First-principles data

Crystal, Symmetry, Case, Theory, Remark, Result, expt.
Bi4As2S3, "P-3m1, no. 164", -, vdW-DF3-opt2, -, formation enthalpy -0.20 eV/atom, -
Ta2LaSrO3N3, "P1, no. 1", -, r²SCAN+rVV10, -, atomic volume 13.1 Å³/atom, -
Al3LaSrO7, "Cmm2, no. 35", -, DFT-r2SCAN, -, mass density 4.28 g/cm3; energy relative to competing phases 1 meV atom⁻¹; cohesion energy 6.47 eV/atom, -
La2Ba2Se5, "Cmcm, no. 63", -, DFT-r2SCAN, -, magnetic moment per atom 0.00 μB/atom, -
AgSbSe, Pnma, temperature: 300, DFT-r2SCAN, -, "phonon thermal conductivity κ_ph in the direction where it is highest, from the Boltzmann equation with r2SCAN at 300 K 1.11 W/m-K; isotopically pure average lattice thermal conductivity at 300 K (r2SCAN, BTE) 0.83 W/m-K; proportion of heat-carrying phonon scattering due to four-phonon interactions in an r2SCAN BTE calculation at 300 K 34.4 %; MFP below which phonons contribute 50% of κ_lat at 300 K (r²SCAN, BTE) 12.4 nm; lattice thermal conductivity κ_a at 300 K from r2SCAN BTE calculations 0.61 W/m-K; b-axis κ_l at T = 300 K obtained by solving the BTE with the r²SCAN functional 1.11 W/m-K", -
Cu2Mg(PO4)2, P1, -, r²SCAN+U+rVV10, -, shear elastic modulus 52 GPa; Young's modulus E 132 GPa, -
NbTa2S6, "Cmcm, no. 63", -, DFT-r2SCAN, -, calculated E_gap 0.00 eV, -
Ti2HfN3 (10-12) surface, "P-3m1, no. 164", slab: large, RPBE, -, oxygen adsorption energy calculated with the RPBE functional -1.133 eV, -
C2N2S, "Cmce, no. 64", -, r²SCAN+rVV10, -, atomic volume 19.2 Å³/atom, C2N2S (Pbca): volume = 18.88 Å³/atom (diffraction)
Th3P4-type La3Te4, -, -, r²SCAN+rVV10, -, atomic volume 32.1 Å³/atom, volume = 31.79 Å³/atom (diffraction)
Mg2Ca2P3, "C2/m, no. 12", -, DFT-HSE06, -, calculated E_gap 1.18 eV, -
AgPt4Mg, "Cmmm, no. 65", -, DFT-r2SCAN, -, formation enthalpy -0.33 eV/atom, -
Al5V, "P6_322, no. 182", -, DFT-r2SCAN, -, shear elastic modulus 73 GPa; Young's modulus E 178 GPa, -
VZr7Pb8O24, "Pm-3m, no. 221", -, r²SCANh, -, calculated E_gap 2.03 eV, -
FeY20Si11, "Amm2, no. 38", -, DFT-r2SCAN, -, mass density 4.49 g/cm3; energy relative to competing phases 24 meV atom⁻¹; cohesion energy 5.02 eV/atom; Fermi-level density of states 0.41 per eV per atom, -
MnCeSr2O6, "P2_1/c, no. 14", start: r²SCAN, DFT (r²SCAN), -, band gap of the r2SCAN starting point for G0W0 2.44 eV, -
AgSb2As (001) surface, "P4mm, no. 99", -, the study of adsorption in HSE06 (starting from r²SCAN's structures), -, HSE06-calculated hydrogen adsorption energy ΔE_H 0.37 eV, -
GdCu4Au, F-43m, (311) surface, DFT-r2SCAN, -, surface energy per unit area 1.50 J m⁻², -
WCa3O6, "R-3, no. 148", -, r²SCAN+U, -, formation enthalpy -3.06 eV/atom, "WCa3O6 (P21/c): formation enthalpy = -2930 kJ/mol, or -3.04 eV/atom (298 K, thermochemical tables)"
Ta3BiO9, "P2_1/m, no. 11", -, DD-RSH-CAM with spin-orbit coupling, -, calculated DD-RSH-CAM minimum direct gap minus fundamental gap 0.00 eV, -
ordered Mg0.8Cd0.2S, "R3m, no. 160", -, DFT-r2SCAN, -, mass density 2.65 g/cm3; energy relative to competing phases 29 meV atom⁻¹; cohesion energy 3.74 eV/atom, -
RhHoO3, "Pnma, no. 62", -, DFT-HSE06, 4f levels left out, calculated E_gap 2.69 eV, -
Sc2Se2S, "C2/m, no. 12", interstitial rhodium atom (Rh(i)), "r²SCAN, against HSE06's band edges", -, "depth of the donor charge transition level from the CBM 0.45 eV; acceptor charge transition level referenced to the VBM 1.44 eV; min(E_T − E_V, E_C − E_T) for the deepest defect level 0.64 eV", -
CsCl-type RuTi (221) surface, -, -, DFT-r2SCAN, -, surface energy per unit area 3.08 J m⁻², -